Calculated properties

Formula	Space group	System	lab value	Theory	Remark	Result
ordered Mg₀.₅Zn₀.₅Se	P3m1, trigonal	(0001) in-plane biaxial strain of -1.6%	-	PET-MAD-S 1.6 (machine-learned potential)	-	volume 24.0 Å³/atom
La4AgAuCu2Se8	P2	+3% uniaxial strain along [010]	-	PET-OMat-S (machine-learned potential)	-	volume 25.2 Å³/atom
LiAlIr₄O₈	F-43m, cubic	-	-	MACE-MPA-0 (machine-learned potential)	-	lowest ω_opt(Γ) (< 0 if imaginary) 101.3 cm^-1
SnAl₂HfO₆	P4/mmm, tetragonal	-	-	r²SCAN+rVV10	-	volume 10.0 Å³/atom
ordered Ga₁.₅Al₀.₅O₃	R3, rhombohedral	+3.6% strain along [11-20], no Poisson relaxation	-	PBEsol	doubtful	directionally averaged hole effective mass (harmonic mean) 1.462 m0
ordered PbS₀.₂₅Se₀.₂₅Te₀.₅	P2/m, monoclinic	-	-	PBE	-	K0 44 GPa
MgGeN₂ (magnesium germanium nitride)	R-3m, rhombohedral	-	-	LDA	doubtful: it includes the strain energy of another functional's geometry	heat of formation -0.69 eV per atom
Ga2AsBr	R3m	-	-	rev-vdW-DF2	-	heat of formation -0.33 eV per atom
Sb₂S₂Te	I4/mmm, tetragonal	-	-	LAK	doubtful	density of states within about 0.2 eV of the Fermi energy 0.091 states/eV per atom
TaSbV2O10	P4	-	-	PBE	-	calculated band-gap energy 1.60 eV
ordered AlAs₀.₂₅Sb₀.₇₅	I-42m, tetragonal	-	-	SCAN	-	heat of formation -0.29 eV per atom
ordered Cd₀.₂Zn₀.₈Se	I-4m2, tetragonal	(001) in-plane biaxial strain of -2.4%	-	PBE	-	directionally averaged hole effective mass (harmonic mean) 0.201 m0; energy relative to the unstrained structure 6.491 meV per atom; mean in-plane stress σ∥ (positive = tensile) -1.695 GPa
MgCdZnO₃	P-3m1, trigonal	(11-20) in-plane biaxial strain of +2%	-	PBEsol	-	cell length c 15.71 Å; ρ_calc 6.343 g/cm^3; average nearest-neighbour interatomic distance 2.168 Å; minimum distance from Zn to its nearest neighbors 2.136 Å; maximum first-shell bond length around zinc 2.258 Å; strain component in the direction normal to (11-20) -1.646 %
SiSSe	P3m1, trigonal	-	-	LDA	-	heat of formation -0.60 eV per atom
PbCdSeTe	R3m	-	-	PBE+D3(BJ)	doubtful	volume 35.3 Å³/atom
CaCN₂ (calcium cyanamide)	R-3m, rhombohedral	-	-	PBE	-	directionally averaged hole effective mass (harmonic mean) 0.888 m0
Cu2InGaO4	P-3m1	+0.5% uniaxial strain along [0001]	-	MACE-MPA-0+D3(BJ) (machine-learned potential)	-	volume 12.7 Å³/atom
Ga2AlP2Sb	P3m1	on the lattice of Ga2AlAs2Sb	-	r2SCAN	-	stiffness matrix element C44 37.72 GPa; ν (Hill average) 0.186; aggregate compressional wave velocity VP 5.236 km s⁻¹; transverse sound velocity vt of the polycrystalline aggregate 3.252 km s⁻¹; θD from the mean sound velocity 365.9 K
ordered Ge₀.₇Si₀.₃	R3m, rhombohedral	pressurized to 1 GPa	-	PBE	-	ΔV/V -1.414 %
PbSrTi2O6	P4/mmm	-	-	PBEsol	doubtful	me* 0.60 m0
trigonal lithium hexafluorozirconate	-	(0001) in-plane biaxial strain of +0.5%	unstrained Li2ZrF6 (hexagonal, P-31m): a = 4.973, c = 4.658 Å	PBEsol	-	lattice constant a 4.998 Å; cell length c 4.620 Å; ρ_calc 3.640 g/cm^3; average nearest-neighbour interatomic distance 2.020 Å; minimum distance from F to its nearest neighbors 2.019 Å; maximum first-shell bond length around fluorine 2.024 Å
Cu3Au-type PdCu₃	-	+2% equibiaxial strain in (001), other strain components zero	-	MEAM (force field)	without LO-TO splitting	highest Γ-point phonon frequency 191 cm^-1
monoclinic zirconium oxide	P2₁/c, monoclinic	+1% uniaxial deformation along [001]	-	LDA	-	me* 1.41 m0
B1 cesium chloride	-	-0.5% uniaxial deformation along [111]	unstrained CsCl (Fm-3m): volume = 43.24 Å³/atom (diffraction)	PBEsol	-	volume 41.0 Å³/atom
ordered Ge₀.₂₅Si₀.₇₅	P-4m2, tetragonal	-	-	PBE	-	lattice constant a 3.920 Å; cell length c 5.537 Å; ρ_calc 3.061 g/cm^3; average nearest-neighbour interatomic distance 2.390 Å; minimum distance from Ge to its nearest neighbors 2.420 Å; maximum first-shell bond length around germanium 2.420 Å
InF₃ (indium(III) fluoride)	R-3c, rhombohedral	-	volume = 15.19 Å³/atom (diffraction)	PBEsol	-	volume 15.0 Å³/atom
YInSi₂O₇	C2, monoclinic	-1% uniaxial deformation along [001]	-	PBE	-	me* 0.47 m0
GaBN₂	P-4m2, tetragonal	-	-	PET-OMAD-S+D3(BJ) (machine-learned potential)	without LO-TO splitting	highest Γ-point phonon frequency 933 cm^-1
FeMnCdPb	P4mm, tetragonal	pressurized to 1.5 GPa	-	PBEsol	-	volume 17.1 Å³/atom
SnGe9	Imm2	+1.6% uniaxial strain along [001]	-	PBEsol	-	maximum first-shell bond length around germanium 2.635 Å; average lateral strain -0.432 %
ZrSe₂ (zirconium diselenide)	-	nanosheet, in-plane uniaxial ε = +3%, ⊥ shortest lattice translation	-	PBE	-	E_vac − E_CBM 5.13 eV
CdZnSnO4	Pmma	+1.5% uniaxial strain along [001]	-	PBEsol	-	maximum first-shell bond length around tin 2.145 Å; average lateral strain -0.520 %